Within HSE06@PBE, a neutral Se vacancy (site 3 of 3) in In4Se3S (P3m1, trigonal) (32-atom supercell) is found to have a calculated largest energy gap near the Fermi level of 0.822 eV and a calculated E_gap (HOMO-LUMO) of 0.822 eV. SiGe7 (P-43m) was studied in PET-OMat-S (machine-learned potential), where its B_0 equals 58 GPa. Within GGA-PBE, a neutral S vacancy (site 3 of 5) in Mg4CdS5 (Cm, monoclinic) (30-atom cell, chemical potentials of the pure elements) is found to have a defect formation energy of 4.30 eV. A neutral Ga interstitial in Ga2AlAs2Sb (Cm) (36-atom cell, from the pure elements) was studied in DFT-LDA (remark: doubtful: it includes the strain energy of another functional's geometry), where its defect formation energy equals 1.11 eV. Within GGA-PBE, S substituting for As in InGaNAs (P3m1) (11.1% S) is found to have a lattice constant a of 3.722 Å, a cell length c of 6.572 Å, a ⟨d⟩ from the doped site to its 4 NNs of 2.536 Å and a ΔV_atom/V_atom of -0.188 %. Experiment gives bulk PtTe (R-3m) a band gap of 0 eV (a metal, no gap). Within r2SCAN+rVV10, a two-dimensional crystal of PtTe (R-3m, rhombohedral) (number of layers: 2) is found to have a calculated electronic band gap of 0.00 eV. In experiments on Mn (I-43m), the Young's modulus is 191 GPa (293 K, annealed) and the Poisson's ratio is 0.24 (polycrystal, derived from measured elastic moduli). In experiments on Mn (α, I-43m), the shear modulus is 79.5 GPa. Within PET-OMat-S (machine-learned potential), Mn (manganese) (Fm-3m, cubic) is found to have a Voigt–Reuss–Hill shear modulus of 60.37 GPa, a polycrystalline Young's modulus (Hill) of 142.9 GPa, an elastic modulus C11 of 96.37 GPa, an elastic modulus C12 of 64.56 GPa, an elastic modulus C44 of 134.4 GPa and a ν_H of 0.183. Within r²SCAN, neutral Si on the Ge site in GeSi9 (R3m, rhombohedral) (40-atom supercell) is found to have an avg. 1NN radial relaxation around the defect (+ outward, − inward) of -0.030 Å and a largest displacement magnitude among host-lattice atoms of 0.037 Å. CsRbPbSnCl6 (P2/m, monoclinic) was studied in GGA-PBEsol (remark: doubtful: the cell and its end members may not have kept one structure), where its Cs2PbSnCl6–Rb2PbSnCl6 mixing energy (P4/m endmembers as reference) equals 1.437 meV atom⁻¹. Within MACE-MPA-0 (machine-learned potential), V4SnGe3H4 (P-6m2, hexagonal) (remark: doubtful: it relaxed to a cell whose proportions differ from the given one's by over 8%) is found to have a ΔE_f of -0.13 eV/atom. Within HSE06@PBE, a (11-20)-oriented KNaF2 surface (R-3m, rhombohedral) (5.2 Å thin film) is found to have a calculated min. direct gap of 6.519 eV. Within GGA-PBEsol, a neutral S vacancy (next to 1 Cu and 3 Zr) in LiCuZr4S8 (I-4m2, tetragonal) (28-atom supercell) (remark: doubtful: the average over energy may be far from the value at the Fermi level itself, and can even change the other way) is found to have a D(E) averaged from about 0.4 eV below to about 0.4 eV above E_F of 0.447 states/eV per atom. BaScAlB2O7 (R3) was studied in GGA-PBEsol, where its crystal density equals 2.965 g cm⁻³, its mean NN distance equals 1.580 Å, its lattice constant a equals 5.114 Å, its cell length c equals 25.44 Å, its average distance from Al to its 4 nearest neighbors equals 1.755 Å and its average distance from Sc to its 4 nearest neighbors equals 1.965 Å. Within PBE+D3(BJ), a two-dimensional crystal of GeS2 (germanium disulfide) (P42/nmc, tetragonal) (number of layers: 2) is found to have an ionisation energy of 5.62 eV. a (010)-oriented NaSc2AgO4 surface (C2/m, monoclinic) (4.8 Å thin film) was studied in GGA-PBEsol, where its ionisation energy equals 3.88 eV. Within GGA-PBE, a (100)-oriented ferroelectric orthorhombic zirconia surface (8.0 Å thin film) is found to have an ionisation energy of 7.12 eV. Within r²SCAN, PtCu3Al6 (P3m1) is found to have a D(E) averaged from about 0.4 eV below to about 0.4 eV above E_F of 0.237 states/eV per atom. A slab cut parallel to the (001) plane of NaHg (roughly 8 angstroms thick) was studied in r²SCAN, where its D(E) averaged from about 0.2 eV below to about 0.2 eV above E_F equals 0.441 states/eV per atom. Within r2SCAN+D3(BJ), Sb replacing Te in HfZrSe3Te (P3m1, trigonal) (sublattice concentration 1/4) is found to have a lattice constant a of 3.790 Å, a cell length c of 12.74 Å, a ⟨d⟩ from the doped site to its 3 NNs of 2.936 Å and a ΔV_atom/V_atom of -0.762 %. Measurements on GaTe (C2/m) find an ionisation energy of 4.95 eV. A two-dimensional crystal of β-gallium telluride (number of layers: 4) was studied in DFT-LDA, where its ionisation energy equals 4.76 eV. The (100) surface of GaPO4 (I-4) (9.9 Å film) was studied in MACE-MPA-0+D3(BJ) (machine-learned potential), where its surface formation energy equals 0.97 J m-2. The (001) surface of Ni2GeSi (P21/m) (11.3 Å film) was studied in GGA-PBEsol, where its D(E) averaged from about 0.2 eV below to about 0.2 eV above E_F equals 0.429 states/eV per atom. Cd replacing Al (site 2 of 2) in ScInAl4N6 (Cm, monoclinic) (sublattice concentration 1/12) was studied in GGA-PBEsol, where its calculated largest energy gap near the Fermi level equals 2.242 eV and its calculated E_gap (HOMO-LUMO) equals 0.062 eV. a (001)-oriented NbWMo surface (Cmcm, orthorhombic) (4.6 Å thin film) was studied in PET-OMat-S (machine-learned potential), where its surface formation energy equals 2.64 J m-2. Mg2TiGeO6 (R3) was studied in rigid-ion Morse (force field), where its B_0 equals 175 GPa. A two-dimensional crystal of Al3In2GaTe2Se4 was studied in DFT-LDA, where its directional harmonic mean hole mass ⟨1/m_h*⟩⁻¹ equals 2.025 m0 and its enthalpy of mixing from the two-dimensional end members In5GaTe2Se4 and Al5GaTe2Se4 of the same structure type equals -6.209 meV atom⁻¹. Pb replacing In in tetragonal silver indium selenide (sublattice concentration 1/8) was studied in PET-OMat-S+D3(BJ) (machine-learned potential), where its substitution energy E_sub equals 1.08 eV. Within r²SCAN, a slab cut parallel to the (110) plane of Mo (molybdenum) (≈9 Å thick, Mo → W substitution at the outermost Mo sites) is found to have a workfunction of 4.91 eV. orthorhombic dinickel germanide was studied in GGA-PBE, where its average volume per atom equals 12.0 A^3/atom. Cs2CrS2 (Ibam, orthorhombic) was studied in GGA-PBE, where its D(E) averaged from about 0.4 eV below to about 0.4 eV above E_F equals 0.440 states/eV per atom, its spin polarisation near the Fermi level equals 98.71 % and its maximum local spin moment equals 3.217 μB. The (010) surface of Au2AgSn (Cmcm) (10.2 Å film) was studied in PET-OMAD-S (machine-learned potential), where its surface formation energy equals 0.53 J m-2. Within HSEsol, a (100)-oriented SnGeSi surface (C2/m, monoclinic) (slab thickness 12.4 Å, H-passivated) is found to have an ionisation energy of 4.80 eV.